First-principles data

monazite-type praseodymium vanadate by HSE06 (remark: 4f levels left out) => theoretical smallest valence-to-conduction band separation at the same k-point 5.20 eV [experiment: PrVO4 (I41/amd): band gap = 3.06 eV (optical absorption)]
cubic Cd4 Se3 Te1 (P4̄3m) by HSE06 => theoretical smallest valence-to-conduction band separation at the same k-point 1.40 eV
rhombohedral Bi4 S3 Te3 (R3m) by HSE06 => theoretical smallest valence-to-conduction band separation at the same k-point 0.76 eV, theoretical band gap in the presence of spin-orbit coupling 0.00 eV [experiment: Bi2Te1.5S1.5 (alloy, R-3m): band gap = 0.2 eV (ARPES at 10-80 K)]
Na2Se2O7 (P-1) by HSE06 => theoretical smallest valence-to-conduction band separation at the same k-point 5.30 eV, theoretical band gap in the presence of spin-orbit coupling 5.18 eV
In5P3Te3 (Cm) by HSE06 => theoretical smallest valence-to-conduction band separation at the same k-point 1.03 eV, theoretical band gap in the presence of spin-orbit coupling 0.92 eV
tetragonal Be1 O2 Zn1 (I4̄2d) by HSE06 => theoretical smallest valence-to-conduction band separation at the same k-point 4.65 eV
triclinic Ge4 O10 Ti1 (P1̄) by HSE06 => theoretical smallest valence-to-conduction band separation at the same k-point 3.89 eV, theoretical band gap in the presence of spin-orbit coupling 3.73 eV
Rb5O2F (Cmcm) by HSE06 => theoretical smallest valence-to-conduction band separation at the same k-point 1.42 eV
trigonal Mg2 O8 P2 Sr1 (P3̄) by PBE0 => theoretical smallest valence-to-conduction band separation at the same k-point 7.44 eV, mass per unit volume 2.90 g/cc, energy relative to competing phases 4 meV per atom
orthorhombic La1 S3 Sb1 (Pnma) by r²SCAN+rVV10 => theoretical smallest valence-to-conduction band separation at the same k-point 1.32 eV
orthorhombic Cd3 O4 Sr1 (Cmmm) by HSE06 => theoretical smallest valence-to-conduction band separation at the same k-point 1.43 eV, theoretical band gap in the presence of spin-orbit coupling 1.42 eV
orthorhombic P2 Sr2 Zn1 (Cmc2₁) by HSE06 => theoretical smallest valence-to-conduction band separation at the same k-point 1.58 eV, theoretical band gap in the presence of spin-orbit coupling 1.54 eV